First-principles data

compound & space group & case & theory & remark & result & measured \\
\hline
tetragonal AlLaS3 & I-4m2 & fixed LaAlSe3 cell & DFT-PBEsol & - & bulk modulus B 38 GPa & - \\
rhombohedral Hg2SeTe & R3m & external pressure of 6 GPa & MACE-MPA-0 (machine-learned potential) & without LO-TO splitting & top zone-centre optical mode 162 cm⁻¹ & - \\
trigonal Ca2CdHgS4 & P3m1 & - & DFT-r2SCAN & - & direction-averaged hole mass m_h (harmonic mean) 0.400 mₑ; isotropic shear modulus μ (Hill approximation) 8.41 GPa; Young's modulus (Voigt–Reuss–Hill average) 23.84 GPa; C11 63.53 GPa; C12 43.01 GPa & - \\
hexagonal AlC2Mo3 & P63/mmc & under biaxial strain of -2.4% in the (0001) plane & PET-OMAD-S (machine-learned potential) & - & E_strain 13.45 meV/atom; half-trace of the in-plane stress tensor (compression negative) -7.584 GPa & - \\
F2NiO8 & - & two-dimensional crystal & DFT-PBE & - & ionization energy 7.05 eV & - \\
trigonal N2PV6 & P312 & - & DFT (LDA) & - & mean atomic volume 11.2 Å3/atom & - \\
Li2NiZrO4 & C2/m & -2.4% uniaxial strain along [010] & rigid-ion Morse (force field) & - & E_strain 4.826 meV/atom; uniaxial tensile stress (negative in compression) -6.401 GPa & - \\
monoclinic BrPbS2Sb & C2/m & - & SevenNet-l3i5 (machine-learned potential) & - & mean atomic volume 29.6 Å3/atom & - \\
TaNb7P8 & P2/m & - & MACE-MPA-0 (machine-learned potential) & - & bulk modulus B 117 GPa & - \\
tetragonal Al2O2Se & I4/mmm & - & DFT-PBE & without LO-TO splitting & top zone-centre optical mode 702 cm⁻¹ & - \\
Cu2ZnSnSe4 & I-42m & at 8 GPa & DFT-PBEsol & - & lattice constant a 5.485 angstrom; c 10.97 angstrom; density 6.308 g/cc; avg. NN distance r_NN 2.343 angstrom; shortest bond length from Zn to its first coordination sphere 2.376 angstrom; first-shell Zn bond distance (max.) 2.376 angstrom & Cu2ZnSnSe4 (I-42m) at ambient pressure: a = 5.688, c = 11.401 Å (powder XRD); Cu2ZnSnSe4 (stannite, I-42m) at ambient pressure: density 5.67 g/cm³ (298 K) \\
SnGeO2 & P4/nmm & -1.5% biaxial strain in the (001) plane & DFT (LDA) & - & E_strain 5.150 meV/atom; half-trace of the in-plane stress tensor (compression negative) -3.796 GPa & - \\
trigonal C2SiTi & P3m1 & external pressure of 12 GPa & r²SCANh & - & calculated energy band gap 1.97 eV & - \\
tetragonal O6SnSr2Zr & I4/m & under biaxial strain of +2.25% in the (001) plane & DFT-r2SCAN & - & (001) out-of-plane strain -1.258 % & - \\
tetragonal CaO3Zr & P4mm & fixed PbZrO3 cell & DFT-PBE & doubtful & direction-averaged hole mass m_h (harmonic mean) 1.709 mₑ & - \\
orthorhombic N5Ti3V2 & Immm & under uniaxial strain of -0.5% in the [100] direction & DFT-r2SCAN & - & lattice constant a 2.943 angstrom; b lattice parameter 4.192 angstrom; c 14.85 angstrom; density 5.722 g/cc; avg. NN distance r_NN 2.080 angstrom; shortest bond length from V to its first coordination sphere 2.080 angstrom & - \\
monoclinic BaCaO6Ti2 & Pm & - & DFT-PBEsol & - & electron band mass 0.66 mₑ & - \\
LuBa2Cu3O6 & P4/mmm & -0.8% biaxial strain in the (001) plane & DFT-r2SCAN & - & E_strain 1.769 meV/atom; half-trace of the in-plane stress tensor (compression negative) -2.559 GPa & - \\
monoclinic GaSbSe2Te & Pm & under uniaxial strain of +4.5% in the [100] direction & PBE+D3(BJ) & - & lattice constant a 7.220 angstrom; b lattice parameter 3.892 angstrom; c 9.527 angstrom; density 6.123 g/cc; avg. NN distance r_NN 2.715 angstrom; shortest bond length from Ga to its first coordination sphere 2.533 angstrom & - \\
tetragonal Na4O4Ru & I4/m & - & MACE-MPA-0 (machine-learned potential) & - & C44 22.17 GPa; Poisson's ratio (Voigt–Reuss–Hill average) 0.251; longitudinal acoustic velocity (polycrystalline average) 4.702 km s⁻¹; transverse elastic wave velocity in the polycrystal 2.711 km s⁻¹; θ_D^el 372.4 K & - \\
InSbSe3 & - & sheet, on the lattice of BiSbSe3 & optB86b-vdW & doubtful & direction-averaged hole mass m_h (harmonic mean) 0.415 mₑ & - \\
orthorhombic FeO3Pb2 & Immm & - & DFT-PBE & - & density of electronic states g(E) within roughly 0.2 eV on either side of the Fermi level 0.371 states/eV per atom; spin polarization near E_F -56.19 %; largest on-site spin moment 2.808 μB & - \\
orthorhombic C9Si7 & Pmm2 & external pressure of 0.5 GPa & r²SCAN+rVV10 & - & first-shell C bond distance (max.) 1.715 angstrom; dilatation ΔV/V -1.344 % & - \\
trigonal GaInN2 & P3m1 & - & DFT (LDA) & - & min. optical phonon freq. at Γ (imag. as negative) 106.0 cm⁻¹ & - \\
tetragonal CsMn2P2 & I4/mmm & - & SCAN & - & net magnetization 0.82 μ_B/atom & - \\
monoclinic K3Nb2O9Ta & Cm & under biaxial strain of -1% in the (100) plane & DFT-PBEsol & - & calculated energy band gap 1.93 eV & - \\
rhombohedral FeO3Sb & R3c & - & PBE+U & - & lattice constant a 5.671 angstrom; c 14.51 angstrom & - \\
orthorhombic AuGa2Zn2 & Ccc2 & under biaxial strain of -1% in the (010) plane & DFT-PBE & - & first-shell Zn bond distance (max.) 3.068 angstrom & - \\
K2ClBr & P4/mmm & at 3 GPa & RPBE & - & calculated smallest valence-to-conduction band gap at the same k-point 5.312 eV & - \\
monoclinic Al2Te3 & Cc & - & PET-MAD-S 1.6 (machine-learned potential) & - & mean atomic volume 32.5 Å3/atom & - \\
rhombohedral BaO2Zr & R3m & under uniaxial strain of -3% in the [0001] direction & rev-vdW-DF2 & doubtful & density of electronic states g(E) within roughly 0.2 eV on either side of the Fermi level 0.365 states/eV per atom & - \\
CuPt-ordered Ga2PAs & R3m & on the lattice of Al2PAs & GFN1-xTB (tight binding) & - & C44 33.57 GPa; Poisson's ratio (Voigt–Reuss–Hill average) 0.319; longitudinal acoustic velocity (polycrystalline average) 5.481 km s⁻¹; transverse elastic wave velocity in the polycrystal 2.826 km s⁻¹; θ_D^el 339.0 K & - \\